Calculated properties

With HSE, we obtain for NaAgHg2F6 [R3] a calculated electronic band gap of 2.2 eV.
Calculations on V5Fe8Al3 [Pm-3m] with r²SCAN yield a density of 6.93 g cm⁻³, an energy relative to competing phases of 44 meV/atom, a cohesive energy per atom of 4.65 eV/atom and a N(EF) of 0.48 per eV per atom.
Calculations on MgO [Fm-3m] with GGA-PBE yield a net spin moment of 0.0 Bohr magnetons per atom.
Calculations on Cs3Ni2F7 [Cmmm] with r²SCAN+U yield a density of 4.98 g cm⁻³.
With HSE, we obtain for LiY2AsSe2 [P-3m1] a calculated electronic band gap of 1.1 eV.
With GGA-PBE, we obtain for SrMnH8 [P42/nmc] a maximum local magnetic moment of 0.79 Bohr magnetons, a magnetization of 0.00 T and a magnetic energy difference ΔE = E_other − EFM (lowest-energy other order) of -4 meV per magnetic atom.
With r²SCAN+U, we obtain for Li5Al3V2O10 [C2/m] (element: Li) a mean binding energy of lithium in the compound of 3.58 eV/atom, an average potential vs. Li metal for complete Li removal of 3.58 V, a volume expansion on Li insertion, relative to the empty host of 6.5 % and an energy above competing phases after complete Li removal of 264 meV/atom.
Calculations on Na2RaSb2 [I4/mmm] with r²SCAN+rVV10 yield an atomic volume of 33 A^3/atom.
Calculations on ErPaO4 [P4/mmm] with r²SCAN (remark: 4f moments left out) yield a net spin moment of 0.0 Bohr magnetons per atom.
With r²SCAN, we obtain for CeRhZn [Pnma] (without spin polarization) a ΔEf of -0.7 eV/atom.
Calculations on CsAcTe2 [R-3m] with GGA-PBE yield a ΔEf of -1.5 eV/atom.
Calculations on ThHfTi2O8 [I-4] with DD-r²SCANH with spin-orbit coupling yield an energy by which the lowest direct gap exceeds the band gap with the DD-r2SCANH functional of 0.21 eV.
Calculations on Rh8B [Fm-3m] with r²SCAN yield a net spin moment of 0.1 Bohr magnetons per atom.
With r²SCAN+D3, we obtain for Ca(OH)2 [Pmn21] an atomic volume of 10 A^3/atom. When Ca(OH)2 (P-3m1) is measured, the volume is 10.97 Å³/atom (298 K, diffraction).
With r²SCAN+rVV10, we obtain for CsMnPO4 [Pna21] a net spin moment of 0.0 Bohr magnetons per atom.
Calculations on Ni2PtCl6 [P-3m1] with r²SCAN yield a ΔEf of -0.8 eV/atom.
With r²SCAN+rVV10, we obtain for Tl2HgSe4 [Pmn21] a density of 7.53 g cm⁻³ and a cohesive energy per atom of 2.56 eV/atom.
Calculations on RbLa(CO3)2 [Pmc21] with GGA-PBE yield a density of 3.78 g cm⁻³, an energy relative to competing phases of 15 meV/atom and a cohesive energy per atom of 6.09 eV/atom.
Calculations on LiCoGaH5 [P4/nmm] with r²SCAN yield a net spin moment of 0.0 Bohr magnetons per atom.
With r²SCAN, we obtain for TlTiB2O5F [Cc] a net spin moment of 0.0 Bohr magnetons per atom.
With r²SCAN+rVV10, we obtain for CaBi2Te4 [R-3m] a density of 6.71 g cm⁻³, an energy relative to competing phases of 11 meV/atom and a cohesive energy per atom of 3.21 eV/atom.
Calculations on Y2ScB4N [R-3m] with GGA-PBE yield an atomic volume of 12 A^3/atom.
Calculations on Sr3Sb4O13 [R3m] with r²SCAN yield a ΔEf of -2.1 eV/atom.
With r²SCAN+U, we obtain for NaTiV2O6 [C2/m] a net spin moment of 0.3 Bohr magnetons per atom.